DFT results

Formula, Symmetry, Case, Functional, Remark, Result, experimental value
cubic perovskite lanthanum titanium trioxide, -, -, DFT (PBEsol), -, volume 11.9 Å³/atom, volume = 12.05 Å³/atom (diffraction)
SnMoTe4, P2/m, -, rev-vdW-DF2, -, formation energy -0.08 eV/atom, -
Co4B3, C2/c, -, DFT (PBE), -, volume 8.3 Å³/atom, -
ordered Ta0.5Nb0.5As0.5P0.5, Imm2, shear strain of +2.25% between the [001] and [010] directions, rev-vdW-DF2, -, energy relative to the unstrained cell 2.770 meV/atom; shear stress 2.362 GPa, -
indium(III) phosphide, -, under biaxial strain of +1% in the (001) plane, DFT (PBE), -, "hole mass (harmonic mean over directions) 0.072 m_e; energy relative to the unstrained cell 1.364 meV/atom; mean in-plane stress, positive in tension 0.816 GPa", unstrained InP (F-43m): hole mass = 0.64 m_e (density-of-states)
Ge7S2Se5, Immm, -, DFT (PBE), -, lattice constant a 3.958 Å; lattice constant b 5.603 Å; lattice constant c 27.72 Å; density 5.226 g/cm³; mean distance to the nearest neighbour 2.769 Å, -
ordered Sn0.5Ge1.5SiN4, Pm, shear strain of +2.25% between the [001] and [010] directions, hybrid DFT (HSE06), -, calculated smallest direct gap 3.716 eV, -
Sb2Te2Se, -, "freestanding sheet, +1% equibiaxial in-plane strain", HSE06@PBE, -, electron affinity 3.99 eV, -
CdCl2-type nickel(II) iodide, -, -, vdW-DF-C09, not the ground state, volume 27.1 Å³/atom, -
Al3P2As, Imm2, -, DFT (LDA), -, formation energy -0.56 eV/atom, -
rock-salt CsBr, Fm-3m, "-4.5% biaxial strain in the (001) plane, other dimensions held", GW (G0W0@LDA), -, calculated smallest direct gap 6.657 eV, "unstrained CsBr (CsCl type, Pm-3m): band gap = 7.3 eV (mostly low-temperature values)"
TaWMoSi6, Cm, -, DFT (PBEsol), -, volume 13.7 Å³/atom, -
tin(II) sulfide, Pnma, -, DFT (PBEsol), -, longest distance from S to its first shell of neighbours 2.677 Å, -
Au4InSb, F-43m, under 8 GPa, DFT (PBEsol), -, volume 19.0 Å³/atom, -
ScGaO3, R3c, uniaxially strained by -2% along [0001], GW (G0W0@PBE), -, calculated band gap 5.66 eV, -
ordered Hf0.5Zr0.25Ti0.25Se2, P-3m1, under biaxial strain of -1.2% in the (0001) plane, optB88-vdW, -, "density of states within about 0.4 eV of the Fermi level 0.192 states/eV per atom; energy relative to the unstrained cell 3.097 meV/atom; mean in-plane stress, positive in tension -1.626 GPa", -